Calculated properties

At the r2SCAN+rVV10 level, Sc2SnO5 (P21/c) shows a formation energy of -3.12 eV/atom. At the r²SCAN level, Mg4Si (#166) shows a formation energy of 0.01 eV/atom. At the r²SCAN level, Ti5SiSb2H2 (I4/mcm) shows a formation energy of -0.66 eV/atom. At the r2SCAN+U level, Fe10O13(OH)4·4H2O (#5) shows a formation energy of -1.40 eV/atom. According to r2SCAN+rVV10, AgGaSn2Bi4 (#139) has a formation energy of 0.17 eV/atom. According to r2SCAN+rVV10, BiPtAlSe4 (#8) has a formation energy of -0.58 eV/atom. According to r²SCAN, MoSi2 (#70) has a formation energy of -0.38 eV/atom. When MoSi2 (I4/mmm) is measured, the formation enthalpy is -0.455 eV/atom (298 K, Knudsen effusion). At the r²SCAN level, Y4ZrSi (#12) shows a formation energy of -0.31 eV/atom. According to r2SCAN+U, MoO (#115) has a formation energy of -1.18 eV/atom. According to HSE06, ZnNiFeGaO5 (P3m1) has a formation energy of -1.59 eV/atom. According to r2SCAN+U, SrZnNiO3 (#47) has a formation energy of -1.89 eV/atom. According to r²SCAN, MgS (#176) has a formation energy of -1.44 eV/atom. Measurements on MgS (Fm-3m) find a formation enthalpy of -346 kJ/mol (298.15 K). According to r2SCAN+U, Sr8Ti5Tc3O24 (Pmmm) has a formation energy of -3.10 eV/atom. At the r²SCAN level, MgMn2Pd3 (#67) shows a formation energy of -0.58 eV/atom. At the r²SCAN level, Mn3CrTe6 (#163) shows a formation energy of -0.46 eV/atom. At the r2SCANh level, ZrSeS (#156) shows a formation energy of -1.73 eV/atom. At the r2SCAN+rVV10 level, ZnSnBi2 (#122) shows a formation energy of 0.08 eV/atom. According to r2SCAN+rVV10, CaZnUO5 (#2) has a formation energy of -2.96 eV/atom. At the r2SCAN+rVV10 level, ordered LaSb0.8P0.2 (#166) shows a formation energy of -1.56 eV/atom. At the r2SCAN+rVV10 level, La4NiSb5 (P-4m2) shows a formation energy of -1.24 eV/atom. At the r2SCAN+rVV10 level, ordered Hg0.6Cd0.4Te (#186) shows a formation energy of -0.30 eV/atom. At the r2SCAN+rVV10 level, Cu4SnTe4 (#2) shows a formation energy of -0.10 eV/atom. At the r2SCAN+U level, Sr4NiO5 (#12) (no spin) shows a formation energy of -2.64 eV/atom. At the r2SCAN+U level, CaNiMoO6 (#2) shows a formation energy of -1.97 eV/atom.